rhombohedral MgZnGe₂O₆ in R3
functional: HSE06
calculated least direct gap: 5.18 eV
density: 5.62 g/cm³
energy above competing phases: 23 meV/atom

rhombohedral copper iodide in R3̄m
functional: HSE06
calculated least direct gap: 2.91 eV
expt.: CuI (γ, F-43m): band gap = 3.1 eV (direct)

monoclinic bismuth niobate in C2/c
functional: HSE06
calculated least direct gap: 3.81 eV
calculated band gap with spin-orbit coupling: 3.43 eV
expt.: BiNbO4 (phase not stated): band gap = 3.5 eV; BiNbO4 (P-1): optical gap = 3.36 eV (at an unstated temperature, by diffuse reflectance, on a polycrystal)

orthorhombic Na₂SnI₄ in Cmcm
functional: HSE06
calculated least direct gap: 2.07 eV

monoclinic CaSc₂Se₄ in P2/m
functional: HSE06
calculated least direct gap: 1.54 eV

trigonal LaTiSbO₆ in P312
functional: HSE06
calculated least direct gap: 4.83 eV

orthorhombic Ba₃Au₂O₆ in Pmmm
functional: r2SCAN
calculated least direct gap: 2.31 eV

trigonal ThH₂I₂ in P3̄m1
functional: HSE06
calculated least direct gap: 3.04 eV

rhombohedral Cs₂RbCu₃P₂ in R3̄m
functional: r2SCAN
calculated least direct gap: 1.59 eV

hieratite (potassium fluorosilicate)
functional: HSE06
calculated least direct gap: 10.14 eV
expt.: optical gap = 9.6 eV (powder, 7.3 K, exciton peak in synchrotron VUV luminescence excitation spectrum)

orthorhombic Zn(CN)(NH₂) in Pmc2₁
functional: HSE06
calculated least direct gap: 4.70 eV

cotunnite-type lead(II) bromide
functional: HSE06
calculated least direct gap: 4.17 eV
expt.: optical gap = 3.97 eV (8 K, polarized reflectance)